Calculated properties

When a two-dimensional crystal of InSbSeTe2 is calculated with HSEsol (remark: doubtful), the E_vac − E_CBM is 4.8 eV.
We ran PBE on rhombohedral elemental antimony (under biaxial strain of -0.75% in the (10-10) plane) (remark: doubtful: the k-mesh, or the interpolation on it, may be too coarse) and found that its D(E) averaged from about 0.2 eV below to about 0.2 eV above E_F is 0.077 states/eV per atom.
When Hf2TaC3 (C2/m, No. 12) (C2/m ordered phase, 44% dissimilar pairs) is calculated with PBEsol, the ΔE_f is -0.9 eV/atom.
We ran RPBE on Rb2Se3 (Cmc21, No. 36) (-2.25% strain along [010], no Poisson relaxation) and found that its effective mass of electrons is 0.47 m_0.
When HfZr2NbO8 (Pmm2, No. 25) (under biaxial strain of +2% in the (001) plane) is calculated with MACE-MPA-0 (machine-learned potential), the volume per atom is 12 Å3/atom.
When Hg2SSe (P3m1, No. 156) (under biaxial strain of -1.2% in the (0001) plane) is calculated with LAK, the volume per atom is 29 Å3/atom.
We ran PBEsol on WNbC2 (R-3m, No. 166) (constrained to the TaNbC2 lattice) and found that its D(E) averaged from about 0.2 eV below to about 0.2 eV above E_F is 0.444 states/eV per atom.
Experiment gives SiC (3-layer polytype, F-43m) a highest zone-centre phonon of 795 cm⁻¹ (Raman). We ran PBEsol on 10H-carborundum (P3m1, No. 156) (remark: without LO-TO splitting) and found that its highest-frequency Γ mode without LO–TO splitting is 942 cm⁻¹.